Formula; Space group; Method; Computed band gap [eV]; lab value
TiAl; P21/m; HSE06; 0.0; TiAl (P4/mmm): band gap = 0 eV (metallic, no gap)
AgCd2InSe4; I-42m; sX-LDA; 1.1; -